Simulation summary

crystal; space group; case; method; result; measured
trigonal ordered WVS₃.₅Te₀.₅; P3m1; P incorporated on the S sublattice (site 7 of 7), 4.76% P substitution; PBE+D3(BJ); "a-axis lattice constant 3.197 Å; lattice parameter c 23.82 Å; mean distance between the dopant and its 3 nearest neighbours 2.431 Å; volumetric strain based on volume per atom -0.464 %"; -
hexagonal EuCo₂Al₉; P6/mmm; -; PBE; "a-axis lattice constant 7.878 Å; lattice parameter c 3.879 Å"; a = 7.865, c = 3.898 Å (293 K, diffraction)
monoclinic RhNi₂Al₃; C2/m; -; PBEsol; "a-axis lattice constant 8.335 Å; cell length b 5.692 Å; lattice parameter c 6.513 Å; density 6.779 g/cm^3; ⟨dNN⟩ 2.495 Å; ∠(a, c) of the conventional cell 107.2 degrees"; -
trigonal WZrS₃Se; P3m1; -; r2SCAN+D3(BJ); "a-axis lattice constant 3.392 Å; lattice parameter c 12.45 Å"; -
monoclinic HfO₂; -; Y incorporated on the Hf sublattice, 25% Y substitution; PBE; "a-axis lattice constant 5.301 Å; cell length b 5.274 Å; lattice parameter c 5.398 Å; mean distance between the dopant and its 7 nearest neighbours 2.291 Å; volumetric strain based on volume per atom 4.792 %"; -
rhombohedral Zr₃Mo₃Si₂; R32; Zn incorporated on the Si sublattice, -2% biaxial strain in the (0001) plane (cubic {111}), 25% Zn substitution; PBEsol; "a-axis lattice constant 7.100 Å; lattice parameter c 8.998 Å; mean distance between the dopant and its 12 nearest neighbours 2.890 Å; volumetric strain based on volume per atom 0.825 %"; -
InGaMgO4; R3m; -; r2SCAN; "a-axis lattice constant 3.337 Å; lattice parameter c 25.28 Å"; -
InGaTe2; -; Cd substituting for Ga in a sheet, 1 in 9; PBE; "a-axis lattice constant 4.291 Å; distance between the outermost atomic planes 5.340 Å; mean distance between the dopant and its 4 nearest neighbours 2.851 Å; per-atom area change ΔA/A0 1.657 %"; -
orthorhombic AgInAsCl; I2₁2₁2₁; Hg incorporated on the In sublattice, on 1 of 8 sublattice sites; PBEsol; "a-axis lattice constant 6.061 Å; cell length b 6.466 Å; lattice parameter c 11.10 Å; mean distance between the dopant and its 4 nearest neighbours 2.835 Å; volumetric strain based on volume per atom -0.012 %"; -
YInSc2Al2N6; C2; -; PBE; "a-axis lattice constant 5.551 Å; cell length b 9.535 Å; lattice parameter c 5.548 Å; density 5.232 g/cm^3; ⟨dNN⟩ 2.141 Å; Al–neighbour distance averaged over the 6 closest atoms 2.176 Å"; -
rhombohedral ScAl₃O₆; R3; Co incorporated on the Sc sublattice, on 1 of 4 sublattice sites; PBEsol; "a-axis lattice constant 4.887 Å; lattice parameter c 13.18 Å; mean distance between the dopant and its 6 nearest neighbours 1.956 Å; volumetric strain based on volume per atom -1.716 %"; -
WMoN2; P-6m2; -; PBEsol; "a-axis lattice constant 2.844 Å; lattice parameter c 5.707 Å; density 12.78 g/cm^3; ⟨dNN⟩ 2.163 Å; shortest nearest-neighbor distance 2.150 Å"; -
tetragonal NaAgCl₂; P4/mmm; Se incorporated on the Cl sublattice (next to 4 Ag and 2 Na), on 1 of 16 sublattice sites; PBEsol; "a-axis lattice constant 3.908 Å; lattice parameter c 5.529 Å; mean distance between the dopant and its 6 nearest neighbours 2.673 Å; volumetric strain based on volume per atom 1.633 %"; -
hexagonal ordered Ta₀.₅Nb₀.₅N; P6̄m2; -; PBEsol; "a-axis lattice constant 2.929 Å; lattice parameter c 5.730 Å"; -
monoclinic In₂YAlN₄; Pm; Pb incorporated on the Y sublattice, on 1 of 4 sublattice sites; PBEsol; "a-axis lattice constant 5.490 Å; cell length b 3.453 Å; lattice parameter c 6.161 Å; mean distance between the dopant and its 4 nearest neighbours 2.310 Å; volumetric strain based on volume per atom 0.533 %"; -
rhombohedral HgIn; R3̄m; Sn incorporated on the In sublattice, doped at 1 in 16, biaxially strained by +2.4% in the (0001) plane; PBEsol; "a-axis lattice constant 3.683 Å; lattice parameter c 12.81 Å; mean distance between the dopant and its 6 nearest neighbours 3.022 Å; volumetric strain based on volume per atom -0.301 %"; -
Ga4AlAs5; Cm; -; PBEsol; "a-axis lattice constant 6.941 Å; cell length b 4.007 Å; lattice parameter c 16.51 Å"; -
tetragonal Sr₂PbTiO₆; P4mm; Ta incorporated on the Ti sublattice, on 1 of 4 sublattice sites; PBE; "a-axis lattice constant 3.976 Å; lattice parameter c 9.693 Å; average nearest-neighbor distance at the doped site 1.840 Å; volumetric strain based on volume per atom 1.351 %"; -
rutile-type CrO₂; -; -; PBE; "a-axis lattice constant 4.448 Å; lattice parameter c 2.925 Å"; a = 4.421, c = 2.916 Å (rutile)
Ni; -; Zn substitutional, 3.7% Zn substitution; LDA; "a-axis lattice constant 3.434 Å; mean distance between the dopant and its 12 nearest neighbours 2.441 Å; volumetric strain based on volume per atom 0.750 %"; -
4H-ZnS; P63mc; -; PBEsol; "a-axis lattice constant 3.787 Å; lattice parameter c 12.39 Å"; a = 3.814, c = 12.46 Å (4H)
GeSi5C2; Pmm2; -; PBE; "a-axis lattice constant 3.482 Å; cell length b 3.483 Å; lattice parameter c 9.962 Å"; -
rhombohedral InAlNSb; R3m; -; LDA; "a-axis lattice constant 3.836 Å; lattice parameter c 19.63 Å"; -
β-Ga₂O₃; -; P incorporated on the O sublattice (site 1 of 3), on 1 of 18 sublattice sites; PBE; "a-axis lattice constant 13.01 Å; cell length b 3.169 Å; lattice parameter c 5.855 Å; mean distance between the dopant and its 3 nearest neighbours 2.101 Å; volumetric strain based on volume per atom 6.981 %"; -